DFT results

| formula | symmetry | case | theory | remark | result | measured |
|---|---|---|---|---|---|---|
| Ti2B3 | Cmcm | - | r2SCAN meta-GGA | - | net magnetic moment μ 0.00 μ_B/atom | - |
| monazite-type SrSeO4 | - | - | r2SCAN meta-GGA | - | density 4.38 g/cm3; energy above the convex hull of competing phases -141 meV per atom; crystal binding energy relative to isolated atoms 4.47 eV/atom | density 4.25 g/cm³ |
| In2ZnTeS3 | #10 | - | perturbation theory (r2SCAN) | - | high-frequency dielectric constant ε∞ used in the AMSET calculation 6.6 | - |
| wolframite-type ScNbO4 | P2/c | - | QSGW | - | QSGW direct band gap 6.68 eV | band gap 4.8 eV (monoclinic wolframite-type, powder, UV-vis diffuse reflectance) |
| Cd4SrO5 | #87 | - | r2SCAN meta-GGA | - | enthalpy of formation -1.60 eV/atom | - |
| Ga4NiEr | #63 | - | r2SCAN meta-GGA | - | line resistivity at 8 nm linewidth and 300 K (square cross-section, r2SCAN with any spin-orbit coupling correction) 29.1 μΩ-cm; electron Drude lifetime τD at T = 300 K from r2SCAN, with spin–orbit correction if any 9.5 fs; phonon-limited resistivity at 77 K from the Ziman formula (r2SCAN, including any spin-orbit correction) 3.96 μΩ-cm; r²SCAN intraband plasma frequency with spin-orbit coupling correction, if any 4.90 eV; temperature coefficient of resistivity (TCR) due to electron-phonon scattering at 300 K 0.352 % per K; maximum-to-minimum directional resistivity ratio from r2SCAN with any spin-orbit coupling correction 2.35 | - |
| Th3PN3 | R-3 | - | r2SCAN meta-GGA | - | r2SCAN-BTE phonon thermal conductivity at 300 K, maximised over all directions 11.25 W/m-K | - |
| NbZrB4 | #191 | - | r2SCAN with the coupling to phonons | - | Sommerfeld coefficient γ (r2SCAN, SOC-corrected where applicable) 4.34 mJ/(mol K²) | - |
| BiTaO4 | Pnna | (101) surface | r2SCAN meta-GGA | - | γ_surf 0.84 J m-2 | - |
| Cs2PdAs2 | Cmcm | - | HSE06 hybrid DFT | - | volume per atom 34.9 Å^3/atom | - |
| perovskite BiSrO3 | - | (10-1)-oriented surface | r2SCAN meta-GGA | - | γ_surf 0.73 J m-2 | - |
| WO3 | #57 | - | HSE06 hybrid DFT | - | enthalpy of formation -2.12 eV/atom | WO3 (monoclinic, P21/c): formation enthalpy -842.7 kJ/mol (298 K) |
| InNaS2 | #166 | (10-17)-oriented surface | r2SCAN meta-GGA | - | γ_surf 0.43 J m-2 | - |
| PrNaO2 | #141 | - | r2SCAN meta-GGA | - | volume per atom 15.8 Å^3/atom | - |
| PtSbTe | #198 | - | r2SCAN+rVV10 | - | volume per atom 23.8 Å^3/atom | - |
| CuV6O15 | P1 | - | r2SCAN+U | - | enthalpy of formation -2.20 eV/atom | - |
| B3 BeTe | - | temperature: 300 | r2SCAN meta-GGA | - | r2SCAN-BTE phonon thermal conductivity at 300 K, maximised over all directions 77.82 W/m-K; κL (avg., isotopically pure, 300 K, r2SCAN-BTE) 154.04 W/m-K; four-phonon scattering rate of heat-carrying phonons normalized to their total rate at 300 K (Boltzmann equation, r2SCAN functional) 10.1 %; κ-weighted median phonon MFP (r2SCAN, BTE, 300 K) 164.0 nm; a-axis lattice thermal conductivity at 300 K (r2SCAN, phonon BTE) 77.82 W/m-K; lattice thermal cond. κ_latt ∥ b (T = 300 K, r2SCAN, Boltzmann eq.) 77.82 W/m-K | - |
| Ag4Ga | I4/m | - | r2SCAN meta-GGA | - | net magnetic moment μ 0.00 μ_B/atom | - |
| Al3Pd3ZrY2 | #38 | - | linear response in r2SCAN | - | electron-phonon mass enhancement parameter λ 0.58 | - |
| AlSiTe | #166 | temperature: 300 | Boltzmann equation in PET-MAD, on a structure that the potential relaxed and DFT didn't | - | fractional contribution of the wave-like channel to κph at T = 300 K from the BTE using a machine-learning potential (MLP) 0.16 %; four-phonon scattering fraction for heat-carrying phonons at 300 K (BTE, MLIP) 7.6 %; phonon mean-free-path at a normalised accumulated thermal conductivity of 0.5 at 300 K (Peierls–Boltzmann equation, ML interatomic potential) 198.1 nm; lattice contribution to the a-axis thermal conductivity at 300 K (MLFF + BTE) 36.83 W/m-K; bb component of the lattice thermal conductivity tensor at 300 K (BTE with MLIP force constants) 36.83 W/m-K; MLIP-based BTE lattice thermal conductivity along c at 300 K 2.82 W/m-K | - |
| ZnNi2Ca2 | #71 | - | r2SCAN meta-GGA | - | density 4.63 g/cm3; energy above the convex hull of competing phases -5 meV per atom; crystal binding energy relative to isolated atoms 3.18 eV/atom; electronic density of states at the Fermi level N(EF) 0.51 per eV per atom | - |
| zinc-blende AlAs | - | (110)-oriented surface | DFT (PBEsol) | - | γ_surf 0.81 J m-2 | - |
| Ga2Bi2Te5 | #164 | - | r2SCAN, for the best-conducting or the mean polarisation | above a zero of ε1 at 0.72 eV that is too damped to count | energy ħω_pl of the lowest plasma resonance (highest-conductivity or mean polarisation) 16.43 eV | - |
| Al6Zn3Ca2 | #189 | - | r2SCAN with the coupling to phonons | - | Sommerfeld coefficient γ (r2SCAN, SOC-corrected where applicable) 10.75 mJ/(mol K²) | - |